DFT results

formula; symmetry; system; method; remark; result; expt.
FeSi-type RuSi; P213; -3% biaxial strain in the (111) plane, other dimensions held; GGA-PBEsol; -; calculated Eg (direct) 0.256 eV; unstrained RuSi (P213): band gap 0.31 eV (activated resistivity)
Au2CdSiS3Te; Cm, #8; -; mTASK; -; calculated Eg (direct) 1.526 eV; -
CaGa2Se2Te2; Cccm, #66; -; HISS; -; "calculated Eg (direct) 2.218 eV; hole effective mass (harmonic mean over directions) 0.513 m₀"; -
Y2ScInN4; P4/mmm, #123; +1.5% biaxial strain in the (001) plane; HSE; -; "calculated Eg (direct) 0.723 eV; E_strained − E_unstrained 6.493 meV atom⁻¹; average in-plane normal stress (+ tensile, − compressive) 5.034 GPa"; -
lithium gallium oxide (LiGaO2); I-42d, #122; -; DD-RSH-CAM; -; calculated Eg (direct) 7.156 eV; LiGaO2 (Pna21): band gap 5.6 eV (powder, optical band gap)
Ga2Al3As3Sb2; Imm2, #44; -1.5% biaxial strain in the (001) plane; r2SCAN+SOC; -; calculated Eg (direct) 0.952 eV; -
Tl3PS3; R3m, #160; -; HSE; -; calculated Eg (direct) 1.771 eV; -
luzonite-type InGa3N4; -; -; HSE; -; calculated Eg (direct) 2.151 eV; InGa3N4 (alloy, P63mc): band gap 2.55 eV (film, 105 nm, 295 K, optical transmission)
YSc2InN4; I4/mmm, #139; +1% uniaxial strain along [110]; HSE; -; calculated Eg (direct) 1.743 eV; -
MgGe3S2Se2; R-3m; -; r²SCAN; -; calculated Eg (direct) 0.601 eV; -
Ba2AuAs; Fm-3m; -; GGA-PBEsol; -; calculated Eg (direct) 0.715 eV; -
SnGe9; I-4m2; -; HSE; doubtful; calculated Eg (direct) 0.302 eV; Ge0.9Sn0.1 (alloy, Fd-3m): smallest direct gap 0.53 eV (film, 59 nm, 82 K, photovoltage spectroscopy)
SiCN2; Pmn2_1, #31; +3% biaxial strain in the (001) plane; HSE; -; calculated Eg (direct) 3.113 eV; -
Rb4HClBr2; P2/m, #10; -; GGA-PBEsol; -; calculated Eg (direct) 3.663 eV; -
CaAgSeI; R-3m; on the lattice of CaAgTeI; DSH; -; calculated Eg (direct) 3.394 eV; -
BaMg2H6; P4/mmm, #123; -; PBE0; -; calculated Eg (direct) 4.600 eV; -
hexagonal zinc telluride; P6_3mc, #186; -0.75% biaxial strain in the (10-10) plane; HSEsol; -; calculated Eg (direct) 2.173 eV; ZnTe (P63mc): band gap 2.3 eV (nanostructure, micro-photoluminescence of single nanowires at room temperature)
barium monoaluminate (BaAl2O4); Ama2, #40; +2% biaxial strain in the (001) plane; AM05; -; calculated Eg (direct) 4.014 eV; unstrained BaAl2O4 (P63): band gap 5.8 eV (approximate)
lead(IV) oxide (PbO2); Pnnm, #58; at 4.5 GPa; LDA; -; calculated Eg (direct) 0.486 eV; -
Y3Sc2InN6; C2/m, #12; +3.6% uniaxial strain along [010]; r²SCAN; -; calculated Eg (direct) 1.053 eV; -
Pb5STe4; R3m, #160; -; r2SCAN0; -; calculated Eg (direct) 2.325 eV; -
Be3CdZn3Te7; R3m, #160; -; r2SCAN+D3(BJ)-ATM; -; calculated Eg (direct) 1.925 eV; -
NaLiK2S2; C2, #5; -; r²SCAN; -; calculated Eg (direct) 2.897 eV; -
Cs6OTe2; P-3m1, #164; -; HSE; -; calculated Eg (direct) 2.644 eV; -